First-principles data

Formula, Space group, System, experiment, Theory, Remark, Result
CdGeP2 chalcopyrite, -, -, "a = 5.74 Å, density 4.48 g/cm³ (chalcopyrite)", HSE06, -, cell length a 5.762 Å; c-axis lattice parameter 10.84 Å; density 4.558 g/cc; mean distance to the closest neighbouring atom 2.394 Å; minimum first-shell coordination distance d_min of Ge 2.337 Å; longest Ge bond length in the first coordination shell 2.337 Å
Sc6PtAl2, P-62m, -, -, PBEsol, -, enthalpy of formation -0.51 eV atom⁻¹
Ru5Ge, "P2/m, no. 10", -, -, PBEsol, -, cell volume per atom 13.6 Å³ per atom
AuIr3, "Cmmm, no. 65", -, -, LDA, -, density of electronic states g(E) within roughly 0.2 eV on either side of the Fermi level 1.410 states/eV per atom; ⟨v_F⟩ 3.536 10⁵ m/s
Ba2RuRhGe2, P-4m2, +1% uniaxial strain along [100], -, vdW-DF-C09, -, cell volume per atom 24.7 Å³ per atom
GeBi4Te7, "P-3m1, no. 164", -3% biaxial strain in the (0001) plane, -, r2SCAN+rVV10, -, E(ε) − E(0) 14.54 meV per atom; mean in-plane stress (negative in compression) -2.394 GPa
Mg5CaSe6, "C2/m, no. 12", -, -, LDA, doubtful: it includes the strain energy of another functional's geometry, enthalpy of formation -1.40 eV atom⁻¹
HgHf5, "P4/mmm, no. 123", -, -, MS2, -, enthalpy of formation -0.07 eV atom⁻¹
NiLaSi, "Fdd2, no. 43", -, -, r2SCAN, -, density of electronic states g(E) within roughly 0.4 eV on either side of the Fermi level 0.727 states/eV per atom
Ti2VSiC4, "P3m1, no. 156", -, -, r2SCAN, without LO-TO splitting, ω_max(Γ) 786 1/cm
HgCuAuSiS4, "I-4, no. 82", -, -, HSE06, -, cell volume per atom 20.7 Å³ per atom
Zn4CdSeTe4, "Imm2, no. 44", -, -, LDA, -, bulk elastic modulus 56 GPa
antifluorite K2Se, -, -, volume 37.69 Å³/atom (diffraction), PBEsol+D3(BJ), -, cell volume per atom 34.8 Å³ per atom
Sn3SiGe4, "Cm, no. 8", +3% uniaxial strain along [001], -, PBEsol, -, lowest zone-center optical phonon frequency (negative if imaginary) 37.61 1/cm
RhCdTlF6, "P312, no. 149", -, -, r2SCANh, -, calculated band gap E_g 3.55 eV
Zn3CdSe2STe, "Cm, no. 8", -, -, LDA, -, lowest zone-center optical phonon frequency (negative if imaginary) 51.31 1/cm
zinc-blende InP, "F-43m, no. 216", -, volume 25.27 Å³/atom (diffraction), r2SCAN, -, cell volume per atom 25.8 Å³ per atom
Cu2LuLaO2Se2, "P4mm, no. 99", -1.6% uniaxial strain along [100], -, HSE06, -, calculated band gap E_g 2.12 eV
Rh2ZrHf3, "P4/mmm, no. 123", -, -, PBEsol, -, enthalpy of formation -0.58 eV atom⁻¹
Mo3S3Se2Te, "P3m1, no. 156", +0.8% uniaxial strain along [1-100], -, GFN1-xTB (tight binding), doubtful: it relaxed to a cell whose proportions differ from the given one's by over 8%, calculated band gap E_g 0.16 eV
Cd2Cs2SSe2, "C2/m, no. 12", -1% biaxial strain in the (100) plane, -, HSE06, -, longest S bond length in the first coordination shell 2.487 Å; out-of-plane strain normal to (100) 0.842 %
TaLu3O7, "C2221, no. 20", -, -, HSE06, -, calculated band gap E_g 5.01 eV
AlAgSe2, "I-42d, no. 122", on the lattice of AgAlS2, -, r2SCAN, -, mean distance to the closest neighbouring atom 2.351 Å; avg. NN distance at the Se site (4 neighbors) 2.405 Å
NbSrP2O8, "C2/m, no. 12", -, -, PBEsol+DMFT, -, calculated band gap E_g 0.57 eV